DFT results

BaPdGe3 [I4mm], at 0.5 GPa by DFT-r2SCAN => lattice constant a 4.579 Å, lattice constant c 10.33 Å, density 7.076 g/cm³, mean distance to the nearest neighbour 2.727 Å, shortest distance from Ba to its first shell of neighbours 3.416 Å, longest distance from Ba to its first shell of neighbours 3.654 Å; vs observed: BaPdGe3 (I4mm) at ambient pressure: a = 4.551 Å (single crystal, single-crystal X-ray diffraction)